Na4MgZn3As4 (I-42m) by PET-OMAD-S (machine-learned potential) => volume 20.6 Å³/atom
SrPd2Si2 (I4/mmm) by PBEsol => volume 18.1 Å³/atom
β-cristobalite silicon dioxide (I-42d), -1.5% biaxial strain in the (001) plane by r²SCAN => volume 14.7 Å³/atom; vs measured: unstrained SiO2 (P3221): volume = 12.55 Å³/atom (diffraction)
w-boron nitride (P63mc), at 4 GPa by GFN1-xTB (tight binding) => volume 5.8 Å³/atom; vs measured: BN (F-43m) at ambient pressure: volume = 5.91 Å³/atom (diffraction)
D022-TiGa3 (I4/mmm) by PBE => volume 15.9 Å³/atom; vs measured: volume = 15.67 Å³/atom (diffraction)
GaAl2AsSb2 (I-4m2) by PBEsol => volume 26.8 Å³/atom
antifluorite lithium selenide by PBE => volume 18.2 Å³/atom; vs measured: volume = 18.05 Å³/atom (diffraction)
Ir3RhAl4 (Im-3m) by PBE => volume 13.7 Å³/atom